formula  space group  system  method  remark  result  experimental value
GeHfBr6  C2/m  -  GLLB-SC  -  calculated band gap 3.65 eV  -
CaGa4O7  C2/c  -  TASK  -  calculated largest gap near EF 4.634 eV; calculated energy gap between occupied and unoccupied states 4.634 eV  -
IrRh4  R-3m  (10-11) surface, 4.6 Å film  GGA-PBEsol  -  electron work function 5.23 eV  -
Ta5Mo3(110) slab  P4/mmm  thickness t = 9.1 Å  GGA-PBEsol  -  specific surface energy 2.84 J/m²  -
MgTiNi4  F-43m  Au incorporated on the Ni sublattice, 1 of 16 replaced  r2SCAN+rVV10  -  D(E) averaged from about 0.4 eV below to about 0.4 eV above EF 0.802 states/eV per atom  -
BaSrLa2Co4O10  I4/mmm  -  r2SCAN+rVV10  doubtful: the run may have ended in a false, metastable or unconverged electronic or spin state  magnetic moment 0.70 μB/atom  -
YbZn2As2  P-3m1  (11-20) surface, 8.3 Å film  HISS  -  calculated band gap 1.53 eV  -
Mn4As6S3  R3m  Si incorporated on the As sublattice (site 2 of 4), 1 of 12 replaced  r²SCAN  -  D(E) averaged from about 0.4 eV below to about 0.4 eV above EF 0.454 states/eV per atom  -
W2RuSe4  P-1  (001) surface, 13.4 Å film  HSE06  -  calculated band gap 1.05 eV  -
Sr2CuSi(11-20) slab  R3m  thickness t = 8.3 Å  PET-OMAD-S (machine-learned potential)  -  specific surface energy 0.67 J/m²  -
ZrTiSn2Se8  P3m1  neutral Sn vacancy defect (site 2 of 2), vs. pure elements, 48 atoms/cell  r2SCAN+D3(BJ)-ATM  -  formation energy E_f 4.78 eV  -
Hg2B23P10As10Sb5  P1  middle pair  HSE06  doubtful: it includes the strain energy of another functional's geometry  E_int of the pair (< 0 for attraction) -0.807 eV  -
Sc2Zr2N3(001) slab  C2/m  thickness t = 10.9 Å  HSE06  doubtful: it includes the strain energy of another functional's geometry  specific surface energy 2.11 J/m²  -
ilmenite-type magnesium metagermanate  R-3  -  GAM  -  calculated largest gap near EF 4.095 eV; calculated energy gap between occupied and unoccupied states 4.095 eV  MgGeO3 (Pbca): optical gap 5.68 eV (polycrystal, 295 K, diffuse reflectance)
stannite Cu2CdSiTe4  -  Ti incorporated on the Cu sublattice, 1 of 8 replaced  HSE06  doubtful: the moment doesn't fit the electron count, so bands are partly filled on this k-mesh  calculated largest gap near EF 1.159 eV; calculated energy gap between occupied and unoccupied states 0.000 eV; net spin magnetic moment per cell 1.999 μ_B; highest spin magnetic moment among all atomic sites 1.525 μ_B  -
NaRuPb2O6  P21/c  -  r²SCAN  -  calculated band gap 0.00 eV  -